Formula	Symmetry	experimental value	Theory	Remark	Result
Mg2AlGe2P5	I-4	-	HSE06	-	computed minimum direct band gap 2.16 eV; computed Eg (with SOC) 2.15 eV
AlRhF6	Imma	-	HSE06	-	computed minimum direct band gap 3.74 eV
RbKSn2O3	R-3m	-	HSE06	-	computed minimum direct band gap 1.69 eV; computed Eg (with SOC) 1.59 eV
CeNbO4	C2/c	band gap = 3.25 eV (monoclinic fergusonite, powder, 300 K, diffuse reflectance)	HSE06	-	computed minimum direct band gap 2.92 eV; computed Eg (with SOC) 2.81 eV
In2V3Cl8	C2/m	-	HSE06	-	computed minimum direct band gap 2.65 eV
MgScGaO4	P2/m	-	HSE06	-	computed minimum direct band gap 4.95 eV; computed Eg (with SOC) 4.95 eV; volumetric mass density 4.30 g/cm³; formation energy with respect to competing phases 19 meV atom⁻¹
InNbN2	P6_3/mmc	-	HSE06	-	computed minimum direct band gap 1.57 eV; computed Eg (with SOC) 0.55 eV
Na2NbSbO6	P21/c	-	HSE06	-	computed minimum direct band gap 4.34 eV; computed Eg (with SOC) 4.33 eV
SmTiO2N	Pmc2_1	-	r2SCANh	4f levels left out	computed minimum direct band gap 2.83 eV
AcScS3	Pnma	-	HSE06	-	computed minimum direct band gap 2.82 eV
GeSi2O6	C2	-	HSE06	-	computed minimum direct band gap 6.99 eV; computed Eg (with SOC) 6.79 eV; volumetric mass density 3.11 g/cm³; formation energy with respect to competing phases 18 meV atom⁻¹
CaIn2Se4	Cccm	-	HSE06+D3	-	computed minimum direct band gap 2.77 eV; computed Eg (with SOC) 2.39 eV; volumetric mass density 5.32 g/cm³; formation energy with respect to competing phases 18 meV atom⁻¹
Ca3Ga2As2S2	P63/mmc	-	HSE06	-	computed minimum direct band gap 1.70 eV; computed Eg (with SOC) 1.44 eV
Cs2TiAs2	Ibam	-	HSE06	-	computed minimum direct band gap 0.85 eV; computed Eg (with SOC) 0.85 eV
GaAl6Sb7	P63	-	HSE06	-	computed minimum direct band gap 1.50 eV; computed Eg (with SOC) 1.26 eV
Li2MgGeSe4	I-42m	-	HSE06	-	computed minimum direct band gap 2.72 eV; computed Eg (with SOC) 2.59 eV
HoWO4Br	P-1	-	HSE06	4f levels left out	computed minimum direct band gap 3.95 eV; computed Eg (with SOC) 3.63 eV
ErCuO2	R-3m	-	HSE06	4f levels left out	computed minimum direct band gap 4.05 eV; computed Eg (with SOC) 3.93 eV
ordered In0.5Al0.5Sb	I-42d	-	HSE06	-	computed minimum direct band gap 1.34 eV; computed Eg (with SOC) 1.10 eV
Hg9Cd5Zn6Te4S16	P-4	-	r2SCAN+rVV10	-	computed minimum direct band gap 0.66 eV
RbZr2N3	P-3m1	-	r2SCANh	-	computed minimum direct band gap 3.11 eV; computed Eg (with SOC) 2.48 eV; volumetric mass density 5.81 g/cm³; formation energy with respect to competing phases -77 meV atom⁻¹
FrAc2SbTe2	P-3m1	-	HSE06	-	computed minimum direct band gap 1.80 eV; computed Eg (with SOC) 1.09 eV
Al2Ge2O7	C2/c	-	HSE06	-	computed minimum direct band gap 5.62 eV
BST 50/50	C2/c	Ba0.5Sr0.5TiO3 (alloy, Pm-3m): optical gap = 3.96 eV (film); BaSrTi2O6 (alloy, Pm-3m): smallest direct gap = 3.96 eV (film, optical transmittance)	HSE06	-	computed minimum direct band gap 6.00 eV; computed Eg (with SOC) 5.94 eV; volumetric mass density 4.14 g/cm³; formation energy with respect to competing phases 40 meV atom⁻¹